Within r2SCAN, V2BC in Cmcm is found to have a mean atomic volume of 9 Å³/atom.
orthorhombic trichromium dicarbide (non-spin-polarized) was studied in r2SCAN, where its mean atomic volume equals 9 Å³/atom. Experimentally, Cr3C2 (Pnma) has a volume of 8.98 Å³/atom (diffraction).
AuBe2 in Fd-3m was studied in r2SCAN+rVV10, where its mean atomic volume equals 11 Å³/atom.
Within r2SCAN, Bi₂NaSr in C2/m (non-spin-polarized) is found to have a mean atomic volume of 38 Å³/atom.
Within r2SCAN, CoFeGe₄ in Cmmm is found to have a mean atomic volume of 17 Å³/atom.
Sb₃Sn₃Y₁₀ in P-62m was studied in r2SCAN+rVV10, where its mean atomic volume equals 28 Å³/atom.
Within r2SCAN, Au₅Pd₄ in I4/mmm is found to have a mean atomic volume of 16 Å³/atom.
Within r2SCAN, GeHo₂Ir in P2₁/m is found to have a mean atomic volume of 22 Å³/atom.
Within r2SCAN+rVV10, Nb₅Pd₂ in I4/mmm is found to have a mean atomic volume of 17 Å³/atom.
GeAs2Se4 in R-3m was studied in HSE06+D3, where its mean atomic volume equals 22 Å³/atom.
C₄V₅ in C2/m was studied in r2SCAN, where its mean atomic volume equals 10 Å³/atom.
Ba3Si6O12N2 in P-3 was studied in HSE06, where its mean atomic volume equals 14 Å³/atom.
Within LDA, Ba₃Ge₅ in Cmcm is found to have a mean atomic volume of 27 Å³/atom.
K₂Nb₃Se₆ in R32 was studied in r2SCAN, where its mean atomic volume equals 25 Å³/atom.
AlB2-type scandium diboride in P6/mmm was studied in r2SCAN, where its mean atomic volume equals 10 Å³/atom. When it is measured, the volume is 10.08 Å³/atom (diffraction).
HgGa2Se3 in P21/m was studied in r2SCAN+D4, where its mean atomic volume equals 30 Å³/atom.